DFT results

- Na2PdC2 (P-3m1): r²SCAN+rVV10 volume 17.6 Å³/atom
- ZrP2 (Pnma): DFT-r2SCAN volume 16.8 Å³/atom [experiment: volume = 16.69 Å³/atom (diffraction)]
- Ba3In2O6 (I4/mmm): r²SCAN+rVV10 volume 17.2 Å³/atom [experiment: volume = 17.29 Å³/atom (diffraction)]
- CsGeTaSe3S2 (P-1), spin-restricted: DFT-r2SCAN volume 29.5 Å³/atom
- HfCoAl2 (Cmcm): DFT-r2SCAN volume 15.2 Å³/atom
- SrTi(PO4)2 (C2/c): DFT-HSE06 volume 13.1 Å³/atom [experiment: volume = 12.90 Å³/atom (293 K, diffraction)]
- Cu2ZnGeTe2S2 (Pmn21): r²SCAN+rVV10 volume 22.3 Å³/atom
- TaBSe (R-3m): vdW-DF-cx volume 14.8 Å³/atom
- GdNpTe4 (P4mm): DFT-r2SCAN volume 30.2 Å³/atom
- L12 ThIn3: DFT-r2SCAN volume 26.4 Å³/atom [experiment: volume = 30.51 Å³/atom (diffraction)]
- CuCd3 (P4_2/mnm): DFT-r2SCAN volume 20.1 Å³/atom
- FeAlSi (I4mm): DFT-r2SCAN volume 12.1 Å³/atom
- orthorhombic silver indium disulfide: r²SCAN+rVV10 volume 24.3 Å³/atom [experiment: volume = 24.22 Å³/atom (diffraction)]
- c-boron nitride: DFT-r2SCAN volume 5.9 Å³/atom [experiment: volume = 5.91 Å³/atom (diffraction)]
- CaTiAs2 (R-3m): DFT-r2SCAN volume 21.2 Å³/atom
- GeSbS (P-1): r²SCAN+rVV10 volume 27.3 Å³/atom
- CrNbO4 (chromium orthoniobate) (I4_1md): r²SCAN+U volume 10.9 Å³/atom
- PdSe2 (palladium diselenide) (C2/c): DFT-r2SCAN volume 21.0 Å³/atom [experiment: PdSe2 (Pbca): volume = 21.20 Å³/atom (diffraction)]
- MnNi7 (Fm-3m): DFT-r2SCAN volume 10.8 Å³/atom
- NiAs-type BaO (P63/mmc): r²SCAN0 volume 20.3 Å³/atom
- KV2I6 (P-31m): DFT-r2SCAN volume 39.6 Å³/atom
- TbCuAl (P-62m): DFT-r2SCAN volume 19.0 Å³/atom
- V2AlN (P6_3/mmc): DFT-PBEsol volume 11.4 Å³/atom
- MnGe(P2O7)2 (P1): r²SCAN+U volume 11.9 Å³/atom